Calculated properties

Compound; Space group; System; Method; V/N [Å³/atom]; experimental value
trigonal Cr₂Pd₂₁Ti₅; P-3m1, trigonal; -; DFT-PBE; 15.1; -
trigonal Al₂GaInP₄; P3m1, trigonal; (0001) plane strained biaxially by -1.5%; GFN1-xTB (tight binding); 22.3; -
trigonal CSi; P3m1, trigonal; -; DFT-PBEsol; 10.4; CSi (R3m): volume = 10.35 Å³/atom (diffraction)
orthorhombic KO₆Pb₂Sc; Amm2, orthorhombic; at 10 gigapascals; PET-MAD-S 1.6 (machine-learned potential); 14.0; -
wurtzite-derived N₂SiZn; -; (001) plane strained biaxially by -0.5%; DFT-PBEsol; 10.2; -
cubic AlAuCr₄S₈; F-43m, cubic; -; MACE-MPA-0 (machine-learned potential); 18.5; -
orthorhombic Si₈Ti₇Zr; Amm2, orthorhombic; (100) plane strained biaxially by -2.4%; PET-OMAD-S (machine-learned potential); 14.4; -
rock-salt BrNa; Fm-3m, cubic; (001) plane strained biaxially by +2.4%; r2SCAN+rVV10; 26.3; unstrained BrNa (Fm-3m): volume = 26.64 Å³/atom (diffraction)
KInPI; R3m; -; PET-OMat-S (machine-learned potential); 32.1; -
monoclinic AlBi₂Cl₂Nb; P2/m, monoclinic; -; rev-vdW-DF2; 26.1; -
monoclinic Co₄GeNi₄Si₃; Pm, monoclinic; +1% axial strain in the [010] direction; PET-OMat-S (machine-learned potential); 11.1; -
β-N₄Si₃; -; +1.6% axial strain in the [0001] direction; SevenNet-l3i5 (machine-learned potential); 10.7; unstrained N4Si3 (P63/m): volume = 10.40 Å³/atom (295 K, diffraction)
Cs2SnGeI6; P4/m; -1% uniaxial strain along [001]; DFT-PBE; 46.0; -
trigonal HfTe₄Ti; P-3m1, trigonal; -1% axial strain in the [11-20] direction; PBE+D3(BJ); 26.7; -
Nb2AsP; Imm2; +0.75% uniaxial strain along [001]; DFT-PBE; 17.1; -
OZn; -; (0001) plane strained biaxially by +1.5%; PW91; 12.4; unstrained OZn (P63mc): volume = 11.90 Å³/atom (298 K, diffraction)